Calculated properties

compound & symmetry & system & functional & calculated smallest valence-to-conduction band gap at the same k-point [eV] & lab value \\
\hline
In₂PSb & - & (112̄0) thin film, ~9 Å slab cut parallel to the {110} planes of the cubic parent structure & revPBE+D3(BJ) & 0.960 & - \\
TiGeO₄ & Cmmm & - & HSE03 & 2.530 & - \\
(010)-oriented MgZn₃O₄ surface & Cm & 4.9 Å thick film & HSE06@PBE & 3.641 & MgZn3O4 (alloy, P63mc): band gap = 3.83 eV (film, optical absorption) \\
(112̄0)-oriented TlAlPAs surface & P3m1 & 12.3 Å thick film & r2SCAN meta-GGA & 0.792 & - \\
SnGeBi₄Se₈ & Cm & - & DFT-LDA & 0.251 & - \\
(110)-oriented theta-Al₂O₃ surface & - & 11.3 Å thick film & HSE06@PBE & 4.458 & bulk Al2O3 (α, R-3c): band gap = 8.8 eV (300 K) \\
4H-PbI₂ & - & nanosheet, 1L & PBE0@PBE & 4.308 & PbI2 (P63mc): optical gap = 2.58 eV (nanostructure, 3 layers, 3 nm, 4 K, exciton photoluminescence peak wavelength) \\
rhombohedral Bi2Se3 & R-3m & sheet, 1 layer & HSE06@PBE & 1.757 & Bi2Se3 (tetradymite-type layered, R-3m): optical gap = 0.82 eV (few layers, film, 2 layers, optical absorption) \\